Crystal	Space group	Case	lab value	Theory	Remark	Result
Ir4Rh	R-3m	(10-11) face, 7.0 Å thick film	-	hybrid DFT (HSE06)	-	computed E_g 0.0 eV
Ti6Bi2N	-	(0001) film, film thickness ~14 Å, plane indexed on the ordered lattice, As replacing the outermost Bi atoms	-	DFT (r2SCAN)	doubtful: the cells may be in different spin or electronic states, so their differences needn't come from the stated change	density of electronic states g(E) within roughly 0.2 eV on either side of the Fermi level 0.865 states/eV per atom
ordered In0.5Ga0.25Al0.25N	I-4	Cd_{In} (site 1 of 2), x_Cd = 12.5%	-	SCAN	-	net spin magnetic moment per cell 1 Bohr magnetons; maximum site-projected spin moment 0.166 Bohr magnetons
Ti2RuAl3	P6_3/mmc	-	-	MACE-MPA-0 (machine-learned potential)	-	softest optical mode frequency at q = 0 (negative if unstable) 47.04 1/cm
zircon-type HoPO4	-	-	volume = 11.86 Å³/atom (diffraction)	DFT-PBEsol	-	volume 12 Å³/atom
FeCo4Ni7	P-1	(001) face, 6.0 Å thick film	-	DFT-PBEsol	-	electron work function 5.1 eV
Co4N	Pm-3m	Cd substituting for Co (14-fold site), 12.5% Cd	-	DFT-PBEsol	-	average distance from the impurity site to the 2 nearest atoms 2.533 Å; per-atom volume change ΔV/V_0 7.003 %
Ba2LaTaO6	R-3	Fe_{Ta}, substitution level 1/4	-	r²SCAN+rVV10	-	computed max. energy gap near E_F 1.687 eV; computed energy gap between occupied and unoccupied states 1.687 eV
MgCd2Se3	Imm2	(010) face, 12.8 Å thick film	-	PBEsol+D3(BJ)	-	electron affinity 4.5 eV
MgTiCu4	F-43m	neutral Ti vacancy, 24-atom cell, from the pure elements	-	hybrid DFT (HSE06)	doubtful: it includes the strain energy of another functional's geometry	formation energy 0.7 eV
FeNiSe4	P21/c	(001) surface, 11.5 Å film	-	hybrid DFT (HSE06)	-	net spin moment 0.3 μB/atom
Pb3ZnSTe3	Amm2	(110) face, 10.3 Å thick film	-	hybrid DFT (HSE06)	-	computed minimum direct band gap 1.624 eV
Rb4PtAs2	R-3m	-	-	DFT-PBEsol	-	single-crystal elastic constant C33 32.58 GPa; single-crystal elastic constant C44 5.41 GPa; Poisson's ratio (Hill) 0.300; longitudinal wave speed c_L in a polycrystal 2.441 km/s; isotropic aggregate V_S 1.304 km/s; elastic-constant Debye temperature T_D 128.1 K
PdAl3	Pnma	(100) face, 13.4 Å thick film	-	BEEF-vdW	doubtful	density of electronic states g(E) within roughly 0.2 eV on either side of the Fermi level 0.349 states/eV per atom
Ti4SiC2S	P-6m2	neutral Si vacancy, 32-atom cell	-	DFT (r2SCAN)	-	average nearest-neighbor outward relaxation at the defect site 0.019 Å; largest atomic shift in the host crystal 0.169 Å
PbSnS2	C2/m	(010) face, 6.2 Å thick film	-	HISS	-	computed minimum direct band gap 1.027 eV